Calculated properties

We ran PET-OMat-S (machine-learned potential) on Cl6 Cs2 K1 Rh1 in Fm-3m, No. 225 and found that its volume is 31.5 Å³/atom.
We ran r²SCAN on white tin (Sn) (+1% (110) biaxial strain) and found that its volume is 28.0 Å³/atom. In experiments on unstrained Sn (I41/amd), the volume is 27.05 Å³/atom (diffraction).
When Ir1 Mo2 Rh1 in P4/mmm, No. 123 is calculated with r²SCAN, the volume is 14.6 Å³/atom.
When MgZn2Ge3As6 in C2 is calculated with r2SCAN+SOC, the volume is 23.2 Å³/atom.
We ran PET-MAD-S 1.6+D3(BJ) (machine-learned potential) on GaAl3N4 in R3m and found that its volume is 10.6 Å³/atom.
When O8 P2 Sn1 Sr1 in C2/m, No. 12 is calculated with mBEEF, the volume is 13.6 Å³/atom. Experiment gives O8 P2 Sn1 Sr1 (C2/c) a volume of 13.23 Å³/atom (293 K, diffraction).
When Cd4 Se1 Te5 Zn2 in P3m1, No. 156 (-3% (0001) biaxial strain) is calculated with HSE, the volume is 30.9 Å³/atom.
We ran GFN1-xTB (tight binding) on Al1 Ga5 N6 in Cmmm, No. 65 (-2% (001) biaxial strain) and found that its volume is 10.6 Å³/atom.